At the DFT (PBE) level, ordered Sr0.5Ca0.5SnO3 (space group P4/mmm, tetragonal) (remark: without LO-TO splitting) shows a highest zone-center phonon frequency of 757 cm⁻¹.
According to MACE-MPA-0 (machine-learned potential), SnHg2Zn2S5 (space group Imm2) (remark: without LO-TO splitting) has a highest zone-center phonon frequency of 296 cm⁻¹.
According to DFT (PBEsol), Sn3Bi2 (space group P-3m1, trigonal) (remark: without LO-TO splitting) has a highest zone-center phonon frequency of 106 cm⁻¹.
At the DFT (PBE) level, CaGa2As2 (space group R-3m, rhombohedral) (+2% uniaxial strain along [11-20]) (remark: without LO-TO splitting) shows a highest zone-center phonon frequency of 262 cm⁻¹.
At the DFT (PBEsol) level, Nb3Mo3C2N4 (space group P-3m1, trigonal) (remark: without LO-TO splitting) shows a highest zone-center phonon frequency of 658 cm⁻¹.
According to DFT (PBE), a sheet of HfSSe (remark: without LO-TO splitting) has a highest zone-center phonon frequency of 302 cm⁻¹.
Experimentally, unstrained ZrO2 (tetragonal, P42/nmc) has a highest zone-centre phonon of 648 cm⁻¹ (powder, Raman spectroscopy). At the DFT (PBE) level, tetragonal ZrO2 (-2.4% biaxial strain in the (110) plane) (remark: without LO-TO splitting) shows a highest zone-center phonon frequency of 653 cm⁻¹.
According to DFT (PBE), Pb2NbZrO6 (space group P4/mmm, tetragonal) (remark: without LO-TO splitting) has a highest zone-center phonon frequency of 641 cm⁻¹.
According to r2SCAN meta-GGA, beta-ErH2 (remark: without LO-TO splitting) has a highest zone-center phonon frequency of 1157 cm⁻¹.
According to PBE+D3(BJ), ordered W0.25Mo0.75Se2 (space group P-6m2, hexagonal) (+1% uniaxial strain along [1-100], other dimensions held) (remark: without LO-TO splitting) has a highest zone-center phonon frequency of 348 cm⁻¹.
When S (orthorhombic S8, Fddd) is measured, the highest zone-centre phonon is 470 cm⁻¹ (powder, Raman). At the DFT-LDA level, S (space group P3_121, trigonal) (remark: doubtful: it relaxed to a cell whose proportions differ from the given one's by over 8%; without LO-TO splitting) shows a highest zone-center phonon frequency of 437 cm⁻¹.
According to DFT (PBEsol), half-Heusler ScNiSb (remark: without LO-TO splitting) has a highest zone-center phonon frequency of 248 cm⁻¹.
In experiments on In3SbP2 (alloy, F-43m), the highest zone-centre phonon is 295 cm⁻¹ (film, room-temperature Raman scattering). According to MACE-MPA-0+D3(BJ) (machine-learned potential), In3SbP2 (space group Cc, monoclinic) (remark: without LO-TO splitting) has a highest zone-center phonon frequency of 325 cm⁻¹.
According to optB88-vdW, ordered Sc0.5In0.5N (space group R-3m, rhombohedral) (remark: without LO-TO splitting) has a highest zone-center phonon frequency of 566 cm⁻¹.
At the DFT (PBE) level, ordered Sr0.5Ca0.5O (space group R-3m, rhombohedral) (at 6 GPa) (remark: without LO-TO splitting) shows a highest zone-center phonon frequency of 464 cm⁻¹.
At the SevenNet-0 (machine-learned potential) level, BaSr2Nb3O9 (space group P4/mmm, tetragonal) (remark: without LO-TO splitting) shows a highest zone-center phonon frequency of 597 cm⁻¹.
At the PET-OMat-S (machine-learned potential) level, ordered Mn2In0.5Al0.5C (space group P-6m2, hexagonal) (remark: without LO-TO splitting) shows a highest zone-center phonon frequency of 614 cm⁻¹.
In experiments on unstrained CdTe (F-43m), the highest zone-centre phonon is 141 cm⁻¹ (Raman scattering). According to SevenNet-0 (machine-learned potential), wurtzite CdTe (space group P63mc) (-1% biaxial strain in the (0001) plane) (remark: without LO-TO splitting) has a highest zone-center phonon frequency of 131 cm⁻¹.
According to DFT (PBEsol), ordered CdS0.5Se0.5 (space group P6_3mc, hexagonal) (on the lattice of Hg2SSe) (remark: without LO-TO splitting) has a highest zone-center phonon frequency of 277 cm⁻¹.
At the MACE-MPA-0 (machine-learned potential) level, TlYGe2N4 (space group I-4) (remark: without LO-TO splitting) shows a highest zone-center phonon frequency of 692 cm⁻¹.
According to DFT (PBEsol), MgAuF3 (space group Pm-3m, cubic) (remark: without LO-TO splitting) has a highest zone-center phonon frequency of 525 cm⁻¹.
In the lab, Si0.5Ge0.5 (diamond-type random alloy, Fd-3m) shows a highest zone-centre phonon of 490 cm⁻¹ (film, 300 K, Raman scattering). According to SevenNet-0 (machine-learned potential), ordered Si0.5Ge0.5 (space group R-3m, rhombohedral) (remark: without LO-TO splitting) has a highest zone-center phonon frequency of 363 cm⁻¹.
According to SevenNet-0 (machine-learned potential), La2MoFeSn2 (space group P-4m2, tetragonal) (remark: without LO-TO splitting) has a highest zone-center phonon frequency of 182 cm⁻¹.
According to DFT (PBEsol), NiSc (space group Pm-3m, cubic) (+3% biaxial strain in the (001) plane) (remark: without LO-TO splitting) has a highest zone-center phonon frequency of 190 cm⁻¹.